We ran B3LYP on Cs₂AgVS₄ (#70) (geometry optimized at the r²SCAN+rVV10 level) and found that its calculated least direct gap is 2.97 eV.

When zincochromite (ZnCr₂O₄) is calculated with PBEsol, the calculated least direct gap is 1.51 eV.

We ran HSE06+D3 on CuMnO2 (C2/m) and found that its calculated least direct gap is 2.61 eV.

When Ba₂BiInSe₅ (#36) (geometry optimized at the r²SCAN+rVV10 level) is calculated with QSGW, the calculated least direct gap is 2.74 eV.

Measurements on CsI (Pm-3m) find a band gap of 6.4 eV (host lattice of activated phosphor). We ran HSE06 on B2 CsI and found that its calculated least direct gap is 4.81 eV.

When Ag₇PbP₃S₁₂ (#14) is calculated with HSE06 (remark: it relaxed far from the starting structure), the calculated least direct gap is 2.83 eV.

Experiment gives AgAlSe2 (I-42d) a band gap of 2.55 eV (chalcopyrite). When chalcopyrite AgAlSe₂ (#122) (at the r2SCAN geometry) is calculated with DD-RSH-CAM with spin-orbit coupling, the calculated least direct gap is 2.85 eV.

We ran PBE0 on alpha-SrSiO₃ and found that its calculated least direct gap is 7.22 eV.

Experimentally, Cu2MgSiS4 (Pmn21) has a band gap of 3.2 eV (powder, UV/Vis/NIR diffuse reflectance). When Cu₂MgSiS₄ (#31) is calculated with r²SCAN+D4, the calculated least direct gap is 2.28 eV.

We ran HSEsol on WOCl₄ (#79) and found that its calculated least direct gap is 3.15 eV.

In experiments on Ag2In2GeSe6 (Cc), the optical gap is 1.55 eV (single crystal, 300 K). We ran B3LYP on Ag₂In₂GeSe₆ (#9) and found that its calculated least direct gap is 1.75 eV.

When K₃B₆O₁₀Br (#160) (at the r2SCAN geometry) is calculated with r²SCANh, the calculated least direct gap is 6.63 eV.

In experiments on NaSb (P21/c), the band gap is 0.82 eV. We ran evGW0 on NaSb (#14) (geometry optimized at the r²SCAN+rVV10 level) and found that its calculated least direct gap is 1.38 eV.

We ran r²SCANh on FeI2 (P-3m1) (on the r2SCAN+U+rVV10 structure) and found that its calculated least direct gap is 2.12 eV.

When Ti3O5(OH)2 (layered trititanate, C2/m) is measured, the band gap is 3.65 eV (nanostructure, UV-vis diffuse reflectance). When Ti3O5(OH)2 (C2/m) (on the r2SCAN+rVV10 structure) is calculated with an optimally tuned hybrid, the calculated least direct gap is 5.74 eV.

Experimentally, Dy2S3 (Pnma) has a band gap of 1.77 eV (orthorhombic). We ran r²SCAN0 on alpha-Dy₂S₃ (remark: 4f levels left out) and found that its calculated least direct gap is 2.40 eV.